Calculated properties

1. Mn3Na2O7 [P-1], point defect N_O (site 5 of 7), site fraction 1/14: DFT (PBEsol) unit-cell parameter a 6.702 Å, length of lattice vector b 6.798 Å, unit-cell parameter c 7.506 Å, avg. dopant–NN distance (4 neighbors) 1.979 Å, ΔV/V (per-atom volumes) -0.141 %
2. 2H-LiNbS2 [P63/mmc]: DFT (PBE) unit-cell parameter a 3.370 Å, unit-cell parameter c 12.94 Å, crystal density 4.277 g/cm^3, average nearest-neighbor distance ⟨d_NN⟩ 2.516 Å, shortest interatomic distance d_min 2.502 Å; vs lab value: a = 3.331, c = 12.9 Å (diffraction)
3. AlAsGaInP2 [Cm], point defect Te_P (next to 2 Al and 2 Ga), site fraction 1/12: r2SCAN meta-GGA unit-cell parameter a 17.56 Å, length of lattice vector b 4.050 Å, unit-cell parameter c 8.146 Å, avg. dopant–NN distance (4 neighbors) 2.740 Å, ΔV/V (per-atom volumes) 2.672 %
4. CdFe2O4 [I41/amd]: DFT (PBEsol) unit-cell parameter a 6.024 Å, unit-cell parameter c 8.932 Å
5. Si4TaTi [F222]: DFT (PBE) unit-cell parameter a 4.819 Å, length of lattice vector b 8.335 Å, unit-cell parameter c 8.645 Å, crystal density 6.526 g/cm^3, average nearest-neighbor distance ⟨d_NN⟩ 2.553 Å, shortest interatomic distance d_min 2.533 Å
6. GeNi2Si [Pmm2]: DFT (PBE) unit-cell parameter a 3.147 Å, length of lattice vector b 3.335 Å, unit-cell parameter c 4.785 Å, crystal density 7.211 g/cm^3, average nearest-neighbor distance ⟨d_NN⟩ 2.361 Å, Ni–neighbour distance averaged over the 10 closest atoms 2.554 Å
7. Sb2STe2 [R3m], Cl substituting for S, 1 in 7: PBE+D3(BJ) unit-cell parameter a 4.197 Å, unit-cell parameter c 28.32 Å, avg. dopant–NN distance (3 neighbors) 2.979 Å, ΔV/V (per-atom volumes) 1.228 %
8. C2GeSi2Sn [P3m1], point defect Al_Si (site 2 of 4), site fraction 1/12: DFT (PBEsol) unit-cell parameter a 3.468 Å, unit-cell parameter c 17.71 Å, mean dopant–nearest-neighbour distance 1.962 Å, ΔV/V (per-atom volumes) 0.020 %
9. MoS2Se2Ti [P3m1], point defect I_Se (site 1 of 4), site fraction 1/12: PBE+D3(BJ) unit-cell parameter a 3.292 Å, unit-cell parameter c 24.66 Å, avg. dopant–NN distance (3 neighbors) 2.769 Å, ΔV/V (per-atom volumes) 1.145 %
10. Ga2SSe [P-3m1]: PBE+D3(BJ) unit-cell parameter a 3.692 Å, unit-cell parameter c 31.40 Å
11. TiNb3Al2C2 [P3m1], N substituting for C (next to 6 Nb), 1 in 8: r2SCAN meta-GGA unit-cell parameter a 3.079 Å, unit-cell parameter c 13.93 Å, avg. dopant–NN distance (6 neighbors) 2.173 Å, ΔV/V (per-atom volumes) -0.360 %
12. ZnS [P3m1], Cl substituting for S (site 8 of 8), 12.5% Cl: r2SCAN meta-GGA unit-cell parameter a 3.807 Å, unit-cell parameter c 25.94 Å, avg. dopant–NN distance (4 neighbors) 2.672 Å, ΔV/V (per-atom volumes) 4.059 %
13. W2S3Se [P3m1], Bi substituting for W (next to 6 S), 1 in 8: PBE+D3(BJ) unit-cell parameter a 3.293 Å, unit-cell parameter c 12.10 Å, avg. dopant–NN distance (6 neighbors) 2.633 Å, ΔV/V (per-atom volumes) 5.290 %
14. Co4Ge3Si [R3], (0001) biaxial strain ε = +1% (a {111} plane of the underlying cubic structure): DFT (PBE) unit-cell parameter a 6.568 Å, unit-cell parameter c 7.845 Å
15. InMnO3 [P63/mmc], point defect Sn_Mn, doped with 25% tin: DFT (PBEsol) (remark: not the ground state) unit-cell parameter a 3.442 Å, unit-cell parameter c 11.80 Å, avg. dopant–NN distance (5 neighbors) 2.045 Å, ΔV/V (per-atom volumes) 5.769 %
16. Li3SnZn [R3m]: DFT (PBE) unit-cell parameter a 4.554 Å, unit-cell parameter c 14.18 Å, crystal density 4.008 g/cm^3, average nearest-neighbor distance ⟨d_NN⟩ 2.756 Å, shortest interatomic distance d_min 2.737 Å
17. CaIn2Si2 [P4mm], point defect La_Ca, doped with 25% lanthanum: DFT (PBEsol) unit-cell parameter a 4.404 Å, unit-cell parameter c 7.064 Å, avg. dopant–NN distance (9 neighbors) 3.250 Å, ΔV/V (per-atom volumes) 0.903 %
18. FeHfSi [Pnma]: DFT (PBEsol) unit-cell parameter a 6.295 Å, length of lattice vector b 3.947 Å, unit-cell parameter c 6.815 Å, crystal density 10.29 g/cm^3, average nearest-neighbor distance ⟨d_NN⟩ 2.436 Å, shortest interatomic distance d_min 2.310 Å; vs lab value: a = 6.325 Å (Guinier powder X-ray diffraction, on the paper's own axes)
19. YCBr, sheet: DFT (PBE) unit-cell parameter a 3.796 Å, length of lattice vector b 7.043 Å, average nearest-neighbor distance ⟨d_NN⟩ 2.184 Å, distance between the outermost atomic planes 6.655 Å, Br–neighbour distance averaged over the 3 closest atoms 2.951 Å
20. Zn2GaAl3O8 [Cm]: DFT-LDA unit-cell parameter a 16.95 Å, length of lattice vector b 3.066 Å, unit-cell parameter c 5.310 Å
21. antifluorite magnesium germanide, point defect Sb_Ge, site fraction 1/8: r2SCAN meta-GGA unit-cell parameter a 6.406 Å, avg. dopant–NN distance (8 neighbors) 2.929 Å, ΔV/V (per-atom volumes) 2.514 %
22. Ge4Si3Sn [Pmm2]: r2SCAN meta-GGA unit-cell parameter a 4.013 Å, length of lattice vector b 8.045 Å, unit-cell parameter c 5.682 Å
23. rock-salt SrTe [Fm-3m], Ba substituting for Sr, 1 in 16: r2SCAN meta-GGA unit-cell parameter a 6.731 Å, avg. dopant–NN distance (6 neighbors) 3.433 Å, ΔV/V (per-atom volumes) 1.137 %
24. WMo3S4Se4 [P3m1]: r²SCAN+D3(BJ) unit-cell parameter a 3.234 Å, unit-cell parameter c 25.35 Å
25. Ge2Si [P-1], point defect Sn_Ge (site 3 of 4), site fraction 1/16: DFT (PBE) unit-cell parameter a 4.029 Å, length of lattice vector b 6.980 Å, unit-cell parameter c 10.64 Å, avg. dopant–NN distance (4 neighbors) 2.586 Å, ΔV/V (per-atom volumes) 1.976 %
26. CGeSi2 [P3m1]: DFT (PBEsol) unit-cell parameter a 3.447 Å, unit-cell parameter c 11.80 Å, crystal density 3.853 g/cm^3, average nearest-neighbor distance ⟨d_NN⟩ 2.061 Å, shortest interatomic distance d_min 1.894 Å
27. baddeleyite (zirconium oxide): DFT (PBE) unit-cell parameter a 5.192 Å, length of lattice vector b 5.245 Å, unit-cell parameter c 5.379 Å; vs lab value: a = 5.151, b = 5.212, c = 5.317 Å (high-resolution neutron powder diffraction, on the paper's own axes)
28. Pb2SeTe [R-3m], point defect Ag_Pb, site fraction 1/14: DFT (PBEsol) unit-cell parameter a 4.395 Å, unit-cell parameter c 21.54 Å, avg. dopant–NN distance (6 neighbors) 2.947 Å, ΔV/V (per-atom volumes) -2.494 %
29. CoNiSi6Ti [Cm], point defect Cu_Ni, site fraction 1/4: DFT-LDA unit-cell parameter a 5.100 Å, length of lattice vector b 5.101 Å, unit-cell parameter c 9.785 Å, avg. dopant–NN distance (8 neighbors) 2.356 Å, ΔV/V (per-atom volumes) 0.491 %
30. indium(III) arsenide, (110) film, thickness t ≈ 13 Å: DFT (PBE) unit-cell parameter a 4.374 Å, length of lattice vector b 6.186 Å, average nearest-neighbor distance ⟨d_NN⟩ 2.661 Å, distance between the outermost atomic planes 11.47 Å
31. quartz (silicon dioxide) [P3121]: DFT (PBEsol) unit-cell parameter a 4.950 Å, unit-cell parameter c 5.442 Å, crystal density 2.592 g/cm^3, average nearest-neighbor distance ⟨d_NN⟩ 1.619 Å, shortest interatomic distance d_min 1.619 Å; vs lab value: a = 4.91, c = 5.394 Å (quartz), density = 2.65 g/cm³ (α-quartz (low quartz))
32. As3B2Ga [P3m1], point defect Si_Ga (site 2 of 2), doped with 16.7% silicon: r2SCAN meta-GGA unit-cell parameter a 3.557 Å, unit-cell parameter c 18.04 Å, avg. dopant–NN distance (4 neighbors) 2.320 Å, ΔV/V (per-atom volumes) -0.172 %